Task: estimate the PET-OMAD-S (machine-learned potential) result for ordered Sb2Se1.5Te1.5 in No. 5.
Answer: volume per atom 29.2 Å^3/atom

Task: estimate the PBE+D3 result for CsLiZnF4 in P4/mmm.
Answer: volume per atom 16.4 Å^3/atom

Task: estimate the PET-MAD-S 1.6 (machine-learned potential) result for the indium copper oxide InCuO in No. 67 (pressure: 6 GPa).
Answer: volume per atom 14.5 Å^3/atom

Task: estimate the DFT (PBE) result for CsSnIBr2 perovskite in No. 123.
Answer: volume per atom 44.0 Å^3/atom

Q: What does non-SCC DFTB (tight binding) give for orthorhombic tridymite (silica) in No. 20?
A: The volume per atom is 13.9 Å^3/atom.
As measured, SiO2 (C2221) has a volume of 15.08 Å³/atom (diffraction).

Task: estimate the DFT (r2SCAN) result for GaAlNSb in Pmm2.
Answer: volume per atom 18.5 Å^3/atom

Q: What does DFT (PBE) give for the lead ruthenium oxide PbRuO3 in No. 221?
A: The volume per atom is 12.7 Å^3/atom.

Task: estimate the DFT (PBEsol) result for intermetallic Ti6IrAu in No. 200.
Answer: volume per atom 15.6 Å^3/atom

Q: What does PBEsol+D3 give for arsenic triselenide in No. 12?
A: The volume per atom is 22.0 Å^3/atom.
Experiment gives it a volume of 23.13 Å³/atom (diffraction).

Task: estimate the DFT (PBEsol) result for the rubidium lithium manganese fluoride Rb2LiMnF6 in No. 225.
Answer: volume per atom 13.6 Å^3/atom

Q: What does DFT (PBEsol) give for carbon dioxide in No. 182?
A: The volume per atom is 8.7 Å^3/atom.
In the lab, CO2 (Pa-3) shows a volume of 14.82 Å³/atom (150 K, diffraction).

Task: estimate the DFT (PBEsol) result for the tin lead oxide SnPbO3 in No. 221.
Answer: volume per atom 15.0 Å^3/atom
As measured, SnPbO3 (Fd-3m) has a volume of 15.39 Å³/atom (diffraction).

Q: What does DFT (PBE) give for Ge2InSbTe5 in No. 8 (ε_biax = +4.5% in the (100) plane)?
A: The volume per atom is 35.5 Å^3/atom.

Task: estimate the PET-OMat-S (machine-learned potential) result for the vanadium palladium nickel silicide V2PdNiSi2 in No. 160.
Answer: volume per atom 15.1 Å^3/atom

Q: What does GFN1-xTB (tight binding) give for ordered AlP0.2As0.8 in No. 8?
A: The volume per atom is 21.6 Å^3/atom.

Q: What does DFT (PBE) give for the scandium indium gallium nitride Sc3In2GaN6 in No. 146?
A: The volume per atom is 14.5 Å^3/atom.

Task: estimate the DFT (PBE) result for the zirconium niobium titanium oxide ZrNbTi2O8 in No. 21 (ε_biax = +1.6% in the (010) plane).
Answer: volume per atom 13.0 Å^3/atom

Task: estimate the GFN1-xTB (tight binding) result for ordered PbS0.25Se0.75 in No. 139 (+1.5% [001] uniaxial strain).
Answer: volume per atom 25.6 Å^3/atom

Q: What does DFT (r2SCAN) give for intermetallic Zn2PdAl in No. 216?
A: The volume per atom is 14.2 Å^3/atom.

Task: estimate the DFT (r2SCAN) result for ZrGe5N8 in No. 166.
Answer: volume per atom 10.7 Å^3/atom

Q: What does DFT (PBEsol) give for BaBiS2Br in No. 107?
A: The volume per atom is 31.4 Å^3/atom.

Q: What does DFT (PBE) give for SiTa in No. 119?
A: The volume per atom is 16.9 Å^3/atom.

Task: estimate the DFT (PBE) result for the vanadium cobalt bismuth antimonide V10CoBiSb4 in No. 97.
Answer: volume per atom 16.1 Å^3/atom

Task: estimate the PET-OMat-S (machine-learned potential) result for In4PAs3 in Amm2.
Answer: volume per atom 28.8 Å^3/atom

Task: estimate the DFT (PBE) result for chalcopyrite magnesium silicon nitride (+3% [110] uniaxial strain).
Answer: volume per atom 11.0 Å^3/atom

Q: What does DFT-LDA give for phi-AgIn2 in I4/mcm (+1.6% biaxial strain in the (001) plane)?
A: The volume per atom is 21.4 Å^3/atom.
Experiment gives unstrained AgIn2 (I4/mcm) a volume of 22.17 Å³/atom (diffraction).

Q: What does PET-OMat-S (machine-learned potential) give for intermetallic TaCoAl2 in No. 69 (-1.6% [010] uniaxial strain)?
A: The volume per atom is 14.7 Å^3/atom.

Q: What does DFT (PBE) give for TeSO6 in No. 148 (pressure: 1.5 GPa)?
A: The volume per atom is 10.2 Å^3/atom.

Task: estimate the DFT (PBEsol) result for Al2AsP in P3m1.
Answer: volume per atom 21.7 Å^3/atom

Q: What does DFT (PBE) give for ordered GeS0.5Te0.5 in No. 123?
A: The volume per atom is 24.0 Å^3/atom.

Q: What does PET-OMat-S (machine-learned potential) give for cubic germanium selenide?
A: The volume per atom is 22.8 Å^3/atom.
In experiments on GeSe (Pnma), the volume is 22.91 Å³/atom (diffraction).

Q: What does PET-MAD-S 1.6 (machine-learned potential) give for ordered Ta0.4Nb0.6As in No. 12 (pressure: 9 GPa)?
A: The volume per atom is 17.6 Å^3/atom.